Calculated properties

compound; symmetry; case; method; remark; result; lab value
tetragonal Y3AlN4; #139; Immm order with 50% unlike pairs; PW91; doubtful: it includes the strain energy of another functional's geometry; heat of formation -1.43 eV/atom; -
cubic Cs2PtBr6 (cesium hexabromoplatinate); #225; -; PBEsol; doubtful; orientationally averaged effective hole mass (harmonic average) 1.140 m_e; -
tetragonal Cs3FeF5; #127; -; r2SCAN; -; largest single-site spin moment (m_max) 3.700 μ_B; -
rhombohedral Al2O3 (alumina); #148; +2% uniaxial strain along [0001]; MACE-MPA-0+D3(BJ) (machine-learned potential); -; volume per atom 9.1 Å³ per atom; unstrained Al2O3 (R-3c): volume = 8.47 Å³/atom (diffraction)
cubic perovskite BaRuO3; Pm-3m; -; HSE06; -; magnetic moment 0.40 μ_B/atom; saturation moment per atom = 0.16 μB (3C cubic perovskite)
tetragonal GaAl3N4; #115; at 20 GPa; GW (G₀W₀@PBE); -; calculated energy gap 4.69 eV; Al0.75Ga0.25N (alloy, wurtzite, P63mc): band gap = 5.25 eV (film, 300 K, deep-UV photoluminescence)
PbGe5; C2/m; +3% uniaxial strain along [100], other dimensions held; PET-MAD-S 1.6 (machine-learned potential); -; "strain energy per atom 6.481 meV per atom; uniaxial normal stress (compression negative) 2.617 GPa"; -
hexagonal Na2AuNbO4; #187; -; MACE-MPA-0 (machine-learned potential); -; volume per atom 15.7 Å³ per atom; -
alpha-Ga4GeO8; -; at 6 GPa; PBE; -; "unit-cell parameter a 12.11 angstrom; lattice parameter b 3.030 angstrom; unit-cell parameter c 9.464 angstrom; theoretical density 5.618 g cm⁻³; mean nearest-neighbour distance 1.858 angstrom; shortest center-to-vertex distance in the Ga coordination polyhedron 1.829 angstrom"; Ga4GeO8 (C2/m): a = 12.169, b = 3.005, c = 9.414 Å (diffraction, on the paper's own axes)
orthorhombic TiNbGa2; #47; -2.25% biaxial strain in the (001) plane, other dimensions held; SevenNet-l3i5 (machine-learned potential); -; "strain energy per atom 15.32 meV per atom; mean in-plane stress (negative in compression) -7.181 GPa"; -
tetragonal HfZrC2; #123; -; PBEsol; -; D(E) averaged from about 0.2 eV below to about 0.2 eV above EF 0.142 states/eV per atom; -
B2 GdCd; -; on the lattice of CaCd; PBEsol; -; magnetic moment 3.78 μ_B/atom; -
Pb2SSe; -; sheet, -1% uniaxial strain in its plane, at right angles to a shortest lattice vector; HSE06@PBE; -; calculated energy gap 1.80 eV; -
cubic strontium titanate; -; -; PET-MAD-S 1.6+D3(BJ) (machine-learned potential); -; "longitudinal wave speed cL in a polycrystal 8.089 km s⁻¹; transverse acoustic velocity vT in polycrystalline form 4.786 km s⁻¹; θD from elastic constants 693.3 K"; longitudinal speed of sound = 8.029 km/s (perovskite, cubic, 298 K, Hill average of single-crystal constants, ultrasonic pulse), transverse speed of sound = 4.778 km/s (perovskite, 298 K, Hill average of single-crystal elastic constants, ultrasonic pulse), Debye temperature = 689.6 K (perovskite, 298 K, from elastic constants, from room-temperature elastic constants)
tetragonal HfZr2TiSe8; #121; -; SevenNet-0+D3(BJ) (machine-learned potential); -; heat of formation -1.15 eV/atom; -
tetragonal GeSc2Se2Te2; #119; -; WC; -; volume per atom 25.1 Å³ per atom; -
PtNi3Si4; Pm; on the lattice of PtNi3Ge4; PBEsol; -; D(E) averaged from about 0.2 eV below to about 0.2 eV above EF 0.315 states/eV per atom; -
MnSO4; Cmcm; +1.5% biaxial strain in the (100) plane; PET-OMat-S+D3(BJ) (machine-learned potential); -; volume per atom 12.4 Å³ per atom; unstrained MnSO4 (Cmcm): volume = 12.09 Å³/atom (diffraction)
NbW3; P4/mmm; +4.5% shear strain between [100] and [001]; PBEsol; -; "D(E) averaged from about 0.2 eV below to about 0.2 eV above EF 0.390 states/eV per atom; Fermi-surface average of vF 7.905 10⁵ m/s; strain energy per atom 12.92 meV per atom; shear stress 5.477 GPa"; -
monoclinic Co3Ni2; #12; -; LDA (VWN); -; magnetic moment 1.21 μ_B/atom; Co0.6Ni0.4 (alloy, Fm-3m): saturation moment per atom = 1.33 μB
tetragonal CoNiSi4; #123; -; PBE; without LO-TO splitting; highest-frequency Γ mode without LO–TO splitting 410 cm-1; -
BaFCl; P4/nmm; -1.5% biaxial strain in the (100) plane, other dimensions held; PBEsol; -; static dielectric constant ε0 8.2; -
B1 gallium arsenide; -; -; PBE; -; K0 73 GPa; GaAs (F-43m): bulk modulus = 76.9 GPa (extrapolated to 0 K)
orthorhombic Gd5Cu2In3; #63; -; PBE+U; -; largest single-site spin moment (m_max) 7.090 μ_B; -
cubic Na6AsPO8; #195; -; LDA; -; calculated energy gap 3.21 eV; -
trigonal ZrSnS4; #156; -; rSCAN; doubtful: it includes the strain energy of another functional's geometry; heat of formation -1.14 eV/atom; -
CuAu-ordered InGaSb2; -; -; HSE06; -; calculated Eg^dir 0.151 eV; Ga0.5In0.5Sb (alloy, F-43m): band gap = 0.34 eV
monoclinic NiCu3; #12; -; PBEsol; -; "theoretical density 9.369 g cm⁻³; mean nearest-neighbour distance 2.487 angstrom; unit-cell parameter a 8.287 angstrom; lattice parameter b 2.506 angstrom; unit-cell parameter c 4.324 angstrom; conventional unit-cell parameter β 100.2 deg"; -
tetragonal Cd7Ge; #123; -; PBE; -; volume per atom 22.8 Å³ per atom; -
tetragonal KLiTe; #129; -; PBEsol; -; static dielectric constant ε0 8.4; -
hexagonal LuMn6Pb6; #191; -; PBE; -; "unit-cell parameter a 5.705 angstrom; unit-cell parameter c 9.549 angstrom"; -
HfZrO4; P21/m; +1% uniaxial strain along [100], other dimensions held; LDA; doubtful; orientationally averaged effective hole mass (harmonic average) 1.198 m_e; -